| Crystal | Symmetry | experiment | Method | Cell volume per atom [Å^3/atom] |
|---|---|---|---|---|
| BaLa4Ti4O15 | P3c1 | - | r2SCAN | 12.7 |
| CaY2S3 | P-3m1 | - | r2SCAN | 21.7 |
| Pb3TiO5 | P2_1 | - | HSE06 | 18.9 |
| TaPtSi | Pnma | - | r2SCAN | 15.1 |
| BaSiO3 | P-1 | - | r2SCAN | 16.2 |
| TlGe3SbTe5 | R3m | - | r²SCAN+rVV10 | 29.4 |
| La2Mn3FeSi4 | P-4m2 | - | r2SCAN | 17.9 |
| Ba2BiNbO6 | R-3 | - | r²SCAN+rVV10 | 15.6 |
| epsilon-Ag2V4O11 | C2/m | volume = 12.13 Å³/atom (diffraction) | r²SCAN+rVV10 | 11.7 |
| Ba4P2O | P21/c | - | HSEsol | 30.7 |
| Sr5Al6O14 | Cmc2_1 | - | r2SCAN | 13.9 |
| MgSb4Se7 | P-3m1 | - | r²SCAN+rVV10 | 26.2 |
| Sr2Ni3Ge5 | Ibam | - | r2SCAN | 17.8 |
| Bi4Ta2O11 | P-1 | - | HSE06 | 14.7 |
| C15 YFe2 | - | - | r2SCAN | 16.6 |
| Ba2Fe2As4O11 | I4/mcm | - | r²SCAN+U | 16.1 |